Simulation summary

When H4CoO2Cl2 (C2/m) is measured, a = 7.28, b = 8.552, c = 3.573 Å (298 K, X-ray powder diffraction, on the paper's own axes) and the density is 2.477 g/cm³ (298 K). r²SCAN predicts that H4CoO2Cl2 in C2/m has a lattice constant b of 8.380 Å, a theoretical density of 2.554 g/cc, a mean NN distance of 1.359 Å and a β (conventional cell) of 99.10 deg.
PBE+rVV10L predicts that a 2D slab of ReMoS4 (in-plane uniaxial ε = -0.8%, ⊥ shortest lattice translation) has an electronic density of states near the Fermi level (within about 0.2 eV) of 0.503 states/eV per atom.